sodium strontium vanadium fluoride (NaSrVF₆) [P312, trigonal]; r2SCAN; largest spin moment on one atom 1.650 μB
hafnium molybdenum oxide (Hf₂MoO₆) [C2/m, monoclinic]; MS0; largest spin moment on one atom 1.769 μB
CrAs2 [Cmc21], (010) surface, 5.7 Å film; PBEsol; largest spin moment on one atom 0.959 μB
Mn2CoAl [F-43m]; PBEsol+U (remark: doubtful: the moment doesn't fit the electron count, so bands are partly filled on this k-mesh); largest spin moment on one atom 4.134 μB
At₂Mn [C2/m, monoclinic]; LDA; largest spin moment on one atom 4.716 μB
magnesium manganese zinc selenide (MgMnZn₄Se₆) [P6̄, hexagonal]; r2SCAN; largest spin moment on one atom 4.400 μB
barium uranium cobalt oxide (Ba₂UCoO₆) [Fm3̄m, cubic]; HSE06; largest spin moment on one atom 2.680 μB
FeO₄Se [Pmn2₁, orthorhombic]; r2SCAN (remark: not the ground state); largest spin moment on one atom 3.550 μB
manganese gallium oxide (MnGa₂O₄) [C2/m, monoclinic], (110) surface, slab thickness = 5.7 Å; r2SCAN (remark: not the ground state); largest spin moment on one atom 4.219 μB
barium lanthanum ruthenium oxide (Ba₂LaRuO₆) [Fm3̄m, cubic]; HSE06 (remark: not the ground state); largest spin moment on one atom 1.899 μB [observed: Ba2LaRuO6 (P-1): ordered moment = 1.96 μB (powder, for Ru, neutron diffraction)]
ClGdO [P4/nmm, tetragonal]; PBEsol+SOC; largest spin moment on one atom 6.739 μB; largest orbital moment on one atom, in size 0.016 μB
strontium calcium manganese selenide (SrCaMnSe₃) [Cmcm, orthorhombic]; r²SCAN+rVV10 (remark: not the ground state); largest spin moment on one atom 4.314 μB
ordered Rb₁.₅K₀.₅CuP [Pm, monoclinic], neutral Rb monovacancy (site 3 of 3), periodic cell with 32 atoms; r²SCAN+rVV10; largest spin moment on one atom 0.058 μB
bismuth tantalum oxide (BiTaO₄) [P1̄, triclinic], Cr at the Bi position (site 1 of 2), 1/4 substitution; PBEsol+U (remark: doubtful: differences from other cells or methods may come from unequal k-meshes, smearings or other settings); largest spin moment on one atom 2.991 μB
TiVO4 [C2221]; HSEsol; largest spin moment on one atom 0.864 μB
CsReF6 [R-3], (11-20) surface, 4.0 Å film; HISS; largest spin moment on one atom 1.163 μB
rubidium lithium chromium iodide (Rb₂LiCrI₆), slab model of the (101̄0) surface, approximately 14 Å thick, indexed in the unit cell of the ordered structure; SOGGA; largest spin moment on one atom 2.976 μB
F₆GeK₂Mn (101̄0) surface [R3̄, rhombohedral], slab thickness = 7.0 Å; HSE12; largest spin moment on one atom 4.266 μB
Bi₂Ge₃O₉ [P6₃/m, hexagonal], Re at the Bi position, 1/4 substitution; PBEsol (remark: doubtful: two programs disagree under PBEsol); largest spin moment on one atom 1.139 μB
Ce₂Cu₂O₂STe [Imma, orthorhombic]; SOGGA; largest spin moment on one atom 0.892 μB
intermetallic FeCo₆Pd (112̄0) surface [P3m1, trigonal], slab thickness = 5.0 Å; HSE12; largest spin moment on one atom 3.269 μB
copper manganese rhodium selenide (CuMnRhSe₄) [Imma, orthorhombic]; HSEsol (remark: not the ground state); largest spin moment on one atom 3.873 μB
Ac₂MnO₂Se₂ [P1̄, triclinic]; r2SCAN; largest spin moment on one atom 4.141 μB
cobalt platinum fluoride (CoPtF₆) [P3̄1c, trigonal]; LDA; largest spin moment on one atom 2.582 μB